r2SCAN+rVV10 run on AlCd2BiO6 [R3] finished: shear modulus = 53 GPa, elastic modulus (E) = 142 GPa
r²SCAN run on Zn3LuN3 [P63/mmc] finished: calculated density = 8.19 g/cm3, E_compound − E_competing phases = -33 meV/atom, crystal binding energy relative to isolated atoms = 3.95 eV atom⁻¹
GGA-PBEsol run on Rb2Hf3Te6 [C2/m] finished: bulk modulus B = 30 GPa
r²SCAN run on Zn4Hg4Mg7PbS16 [I-4], (1 0 0) surface finished: surface energy = 0.49 J m-2
r²SCAN run on In3ScS6 [R3] finished: V/N = 22.1 A^3/atom
r2SCAN+U run on Cr8InY7Te8O48 [P-1], (10-11) surface (remark: may be polar) finished: surface energy = 1.33 J m-2
the study of a defect (r2SCAN, against HSE06's band edges) run on Ca5Ga6O14 [Cmc21], interstitial Ca finished: ΔE_f of the defect at midgap under optimal growth conditions for its formation = 0.16 eV, interstitial E_f at E_F = E_g/2 (elemental chemical potential) = -2.64 eV
r²SCAN run on Ga3Dy [R-3m] finished: shear modulus = 50 GPa, elastic modulus (E) = 123 GPa
r²SCAN run on Li2TmPd2 [I4/mmm] finished: bulk modulus B = 55 GPa
r2SCAN+rVV10 run on Fe4Zr3Si4 [Immm], (0 1 1) surface finished: surface energy = 2.29 J m-2
HSE06+D3 run on Sb2Se3 [Pnma] finished: calculated smallest direct gap = 1.36 eV, calculated E_g^SOC = 1.23 eV, calculated density = 6.22 g/cm3, E_compound − E_competing phases = -53 meV/atom [experiment: smallest direct gap = 1.17 eV (orthorhombic, 298 K), band gap = 1.2 eV (300 K), density = 5.81 g/cm³ (orthorhombic, 298 K)]
HSE06 (on a learned potential's structures, which DFT didn't relax again where its forces were small, with any size correction from that potential's own relaxations, and in HSE06's lattice) run on normal spinel Al2MgO4 finished: copper interstitial migration energy along the most favorable pathway (HSE06) = 0.234 eV
r2SCAN+rVV10 run on Ba4Ge2Te5Se3 [P1] finished: static relative permittivity ε_r screening a point charge = 13.5
r2SCAN+rVV10 run on CuGeON [Pmc21], (1 1 1) surface (remark: may be polar) finished: surface energy = 1.51 J m-2
r²SCAN run on In2CaAs2 [P63/mmc] finished: V/N = 26.8 A^3/atom
r²SCAN run on SnGaInO5 [P2/m] finished: shear modulus = 65 GPa, elastic modulus (E) = 170 GPa
r²SCAN run on BiMg2N [R-3m] finished: net magnetic moment μ = 0.00 Bohr magnetons per atom
r2SCAN+rVV10 run on Pb2TiO4 [Pnma] finished: ΔH_f = -2.09 eV atom⁻¹
r2SCAN+rVV10 run on MgZnO2 [P3m1] finished: ΔH_f = -2.28 eV atom⁻¹
G0W0@r2SCAN (with r2SCAN's spin-orbit coupling added) run on BaZnO2 [P3121] finished: calculated lowest direct energy gap at the G0W0 level including spin–orbit interaction = 4.40 eV, calculated E_g,dir − E_g (G0W0+SOC) = 0.02 eV
r2SCAN+rVV10 run on Ga3Ca7N2 [Cmmm], (0 2 1) surface finished: surface energy = 0.87 J m-2
r²SCAN run on SnNi3 [P63/mmc], (21-30) surface, no spin finished: surface energy = 1.67 J m-2
r²SCAN run on Nd2MgIr2 [P4/mbm] finished: V/N = 22.8 A^3/atom
r2SCAN+D4 run on Nb2Te [P4/nmm] finished: ΔH_f = -0.35 eV atom⁻¹
r²SCAN run on HgMgO2 [R-3m] finished: shear modulus = 29.4 GPa, elastic modulus (E) = 80.9 GPa
r²SCAN run on MgHg2Se3 [Imm2], temperature: 300, doping: 20 finished: n-type PF_best/PF_worst at 300 K and the optimal doping for the best axis = 1.2, Fermi surface complexity factor at 300 K for a hole concentration of 10²⁰ cm⁻³ = 1.8, ratio of the maximum p-type power factor along the best axis to the worst-axis power factor at the same carrier concentration and 300 K = 2.0
r²SCAN run on CrGaSe3 [Pnma] finished: V/N = 24.1 A^3/atom [experiment: volume = 23.41 Å³/atom (diffraction)]
r²SCAN run on Co2CaGe2 [I4/mmm], (0 0 1) surface finished: surface energy = 1.20 J m-2
r2SCANh run on Ag16LuB15Se32 [I-4] finished: V/N = 19.6 A^3/atom
r²SCAN run on ScMo2O6 [P42/mnm], (101) surface finished: surface energy = 1.17 J m-2
r2SCAN+rVV10 run on chalcopyrite InAgTe2 finished: Wulff shape elongation = 1.18, equilibrium crystal shape (ECS) flatness = 1, Wulff area ratio A_{hkl}/A_total for the dominant form = 41 %, weighted surface energy γ̄ (Wulff shape) = 0.41 J m-2, formation energy ΔE_f for a 5 nm crystallite = -0.215 eV atom⁻¹, ECS sphericity = 0.93
r²SCAN run on IrCo3 [Pm-3m], (2 2 1) surface finished: E_vac − E_F = 4.83 eV